{"compound": "InTe", "space_group": "P-6m2", "measured": "InTe (Fm-3m): volume = 29.22 Å³/atom (diffraction)", "method": "r2SCAN+D4", "atomic volume [Å³/atom]": 36.3}
{"compound": "NbAs2", "space_group": "C2/m", "measured": "volume = 18.01 Å³/atom (295 K, diffraction)", "method": "AM05", "atomic volume [Å³/atom]": 17.7}
{"compound": "cubic double perovskite Ba2BiSbO6", "measured": "volume = 15.79 Å³/atom (diffraction)", "method": "GGA-PBE", "atomic volume [Å³/atom]": 16.3}
{"compound": "β′-AgZn", "system": "-1% uniaxial strain along [111]", "measured": "unstrained AgZn (Pm-3m): volume = 15.72 Å³/atom (diffraction)", "method": "PET-OMat-S (machine-learned potential)", "atomic volume [Å³/atom]": 16.1}
{"compound": "PrMn2C2", "space_group": "Fddd", "method": "GGA-PBE", "atomic volume [Å³/atom]": 12.2}
{"compound": "Ti2GeO", "space_group": "Cmmm", "method": "GGA-PBEsol", "atomic volume [Å³/atom]": 14.0}
{"compound": "Sc2GaN3", "space_group": "P-3m1", "system": "+1.2% biaxial strain in the (0001) plane", "method": "GGA-PBEsol", "atomic volume [Å³/atom]": 10.7}
{"compound": "ScGa2AlN4", "space_group": "P-42m", "method": "PET-MAD-S 1.6 (machine-learned potential)", "atomic volume [Å³/atom]": 11.9}
{"compound": "ScGe2TaO6", "space_group": "Fm-3m", "method": "PW91", "atomic volume [Å³/atom]": 13.0}
{"compound": "Ta3NbO10", "space_group": "P4mm", "method": "PET-OMat-S (machine-learned potential)", "atomic volume [Å³/atom]": 19.4}
{"compound": "Mo2S3Te", "space_group": "Imm2", "method": "PBE+D3(BJ)", "atomic volume [Å³/atom]": 19.1}
{"compound": "GaAlS3", "space_group": "Cc", "system": "-0.75% biaxial strain in the (001) plane", "method": "GGA-PBEsol", "atomic volume [Å³/atom]": 21.0}